How well do first-principles methods describe Cr2Te3 (P-31c)?

### Volume
| source | value | notes |
|---|---|---|
| GGA-PBE | 25.31 Å³/atom | calculated |
| PET-OMat-S (machine-learned potential) | 25.34 Å³/atom | calculated |
| GGA-PBEsol | 23.66 Å³/atom | calculated |
| CHGNet 0.3.0 (machine-learned potential) | 25.79 Å³/atom | calculated |
| r²SCAN | 25.74 Å³/atom | calculated |
| experiment | 24.27 Å³/atom | diffraction |

### Density
| source | value | notes |
|---|---|---|
| GGA-PBEsol | 6.831 g/cm³ | calculated |
| r²SCAN | 6.28 g/cm³ | calculated |
| GGA-PBE | 6.39 g/cm³ | calculated |
| experiment | 7 g/cm³ | - |

### Lattice constant a
| source | value | notes |
|---|---|---|
| GGA-PBEsol | 6.762 Å | calculated |
| experiment | 6.799 Å | trigonal, 300 K, powder XRD |
| experiment | 6.812 Å | trigonal Cr2S3 type, third of three samples |

### Lattice constant c
| source | value | notes |
|---|---|---|
| GGA-PBEsol | 11.95 Å | calculated |
| experiment | 12.107 Å | trigonal, 300 K, powder XRD |
| experiment | 12.073 Å | diffraction |
| experiment | 12.059 Å | trigonal Cr2S3 type, first of three samples |

### Net moment
| source | value | notes |
|---|---|---|
| LDA | 1.192 μB/atom | calculated |
| GGA-PBEsol | 1.208 μB/atom | calculated |
| HSEsol | 1.217 μB/atom | calculated |
| r²SCAN | 1.21 μB/atom | calculated |
| GGA-PBE | 1.21 μB/atom | calculated |
| experiment | 0.8 μB/atom | from magnetisation measurements |